{"formula": "tetragonal Na2UF8", "sg": "No. 139", "case": "+3.6% biaxial strain in the (001) plane", "xc": "GGA-PBEsol", "V/N [Å3/atom]": 15.7}
{"formula": "Pb5CdSe3Te3", "sg": "P3m1", "xc": "GGA-PBEsol", "V/N [Å3/atom]": 29.5}
{"formula": "rhombohedral WTi2Si2C5", "sg": "No. 160", "case": "at 2.5 GPa", "xc": "r²SCAN", "V/N [Å3/atom]": 11.8}
{"formula": "tetragonal Sc6In2CN", "sg": "No. 123", "xc": "r²SCAN", "V/N [Å3/atom]": 18.3}
{"formula": "tetragonal TiRh", "sg": "No. 123", "case": "+3% uniaxial strain along [001]", "experimental value": "unstrained TiRh (P4/mmm): volume 14.60 Å³/atom (diffraction)", "xc": "DFT-LDA", "V/N [Å3/atom]": 14.2}
{"formula": "Nb2Mo5", "sg": "C2/m", "case": "-3% biaxial strain in the (001) plane", "xc": "HSE", "V/N [Å3/atom]": 15.4}
{"formula": "tetragonal HfZnGa2", "sg": "No. 123", "xc": "MS-PBEl", "V/N [Å3/atom]": 16.2}
{"formula": "trigonal MgMoF6", "sg": "No. 163", "case": "+0.8% biaxial strain in the (0001) plane", "xc": "CHGNet 0.3.0 (machine-learned potential)", "V/N [Å3/atom]": 14.0}